DFT results

C<sub>12</sub>H<sub>8</sub>Cl<sub>2</sub>CoN<sub>4</sub> in Fdd2 by r2SCAN+rVV10 => m(Co) 2.54 μB, m(Cl) 0.10 μB
Hf<sub>3</sub>ZrBi<sub>2</sub>P<sub>2</sub> (hafnium zirconium bismuth phosphide) in P3m1 by r2SCAN => volume 21.4 Å3/atom
CuF<sub>2</sub> (copper fluoride) in Pbcn by r2SCAN => enthalpy of formation -1.83 eV per atom; vs experiment: CuF2 (P21/c): formation enthalpy = -539.8 kJ/mol (298.15 K, HCl solution calorimetry)
Ra<sub>2</sub>HIO<sub>6</sub> in Cm by r2SCAN => H–O nearest-neighbor distance 0.97 Å, I–O nearest-neighbor distance 1.83 Å, Ra–O nearest-neighbor distance 2.84 Å
intermetallic Ca<sub>3</sub>IrZn in P2<sub>1</sub>/c by r2SCAN => calcium 3d density of states at the Fermi energy per eV per calcium atom 0.49, iridium 5d density of states at the Fermi energy per eV per iridium atom 0.31, zinc 3d density of states at the Fermi energy per eV per zinc atom 0.008
intermetallic InGa<sub>6</sub>Sn in Amm2 by r2SCAN => Fermi-level DOS including spin-orbit effects 0.39 per eV per atom
LiMgInF6 in P42nm by r2SCAN => computed minimum direct band gap 6.14 eV
intermetallic VPt<sub>6</sub>Au in P4/mmm by r2SCAN => volume dependence of the magnetic moment, ∂ln m/∂ln V 3.18, modulus of hydrostatic compression 244 GPa
Y<sub>3</sub>ScSe<sub>6</sub> (yttrium scandium selenide) in R-3 by r2SCAN+rVV10 => number of electrons in occupied 4d states per Y atom 1.7, number of electrons in occupied 3d states per Sc atom 1.6, number of electrons in occupied 4p states per Se atom 4.8, selenium 4p band centre (filled states only, valence band top at zero) -1.88 eV
intermetallic Y<sub>5</sub>RhAu<sub>2</sub> in Pbam by r2SCAN => real part ε<sub>1</sub> of the complex permittivity for 633 nm light -3.4, dielectric loss factor ε″ at 633 nm wavelength 15
Na<sub>2</sub>CdThS<sub>4</sub> (sodium cadmium thorium sulfide) in P2/m by r2SCAN shifted to the HSE06 gap => refractive index at 589 nm nearly normal to the ab plane 2.32, index of refraction at 589 nm along a principal axis tilted 4° from a 2.45, RI at 589 nm (along b) 2.48
NaTlPuBr<sub>6</sub> (sodium thallium plutonium bromide) in P-31c by r2SCAN+rVV10 shifted to the HSE06 gap => real part of the refractive index at 589 nm with the electric field perpendicular to c 1.91, real part of the refractive index for E ∥ c at 589 nm 2.00
Ni<sub>5</sub>CrO<sub>4</sub>(BO<sub>3</sub>)<sub>2</sub> in Pmc2<sub>1</sub> by r2SCAN+U => number of electrons in occupied 3d states per Ni atom 8.2, DOS-weighted average of E − E<sub>F</sub> over occupied Ni 3d states -3.22 eV, number of electrons in occupied 3d states per Cr atom 4.1, DOS-weighted average of E − E<sub>F</sub> over occupied Cr 3d states -2.33 eV, number of electrons in occupied 2p states per B atom 1.0, DOS-weighted average of E − E<sub>F</sub> over occupied B 2p states -5.96 eV
intermetallic La<sub>2</sub>Cu<sub>2</sub>Ga<sub>3</sub> in Cmcm by r2SCAN => V<sub>zz</sub>(Cu) -3.06 ×10²¹ V/m², EFG asymmetry parameter η at the Cu site 0.01, magnitude of C<sub>Q</sub>(Cu) 16.3 MHz, highest Cu NQR frequency 8.13 MHz
GaCr<sub>5</sub>S<sub>8</sub> (gallium chromium sulfide) in Cm by r2SCAN => largest sphere-integrated spin magnetisation 2.72 μB
Ca<sub>7</sub>NbSi<sub>2</sub>N<sub>9</sub> in P2<sub>1</sub>/m by r2SCAN => number of electrons in occupied 4d states per Nb atom 3.1, niobium 4d band centre (filled states only, valence band top at zero) -2.76 eV, number of electrons in occupied 3p states per Si atom 1.1, silicon 3p band centre (filled states only, valence band top at zero) -3.91 eV, number of electrons in occupied 2p states per N atom 4.6, nitrogen 2p band centre (filled states only, valence band top at zero) -1.97 eV